Hf3Ti2Zn3 (space group Immm, No. 71)
functional: r2SCAN meta-GGA
average volume per atom: 17.7 Å³ per atom

Co4NiGa5 (space group P4/mmm, No. 123)
functional: r2SCAN meta-GGA
average volume per atom: 11.7 Å³ per atom

Ba3Sr2Ca8 (space group C2/m, No. 12)
functional: r2SCAN meta-GGA
average volume per atom: 51.4 Å³ per atom

CoZnSb6 (space group C2/m, No. 12)
functional: r2SCAN+rVV10
average volume per atom: 25.4 Å³ per atom

Rb3PuF6 (space group C2, No. 5)
functional: r2SCAN meta-GGA
average volume per atom: 21.9 Å³ per atom

RhAu5Zn6 (space group Immm, No. 71)
functional: r2SCAN meta-GGA
average volume per atom: 15.2 Å³ per atom

Zr3Sn (space group Cmcm, No. 63)
functional: r2SCAN meta-GGA
average volume per atom: 22.4 Å³ per atom
measured: Zr3Sn (Pm-3n): volume 22.31 Å³/atom (diffraction)

La2Fe7 (space group R-3m, No. 166)
functional: r2SCAN meta-GGA
average volume per atom: 16.5 Å³ per atom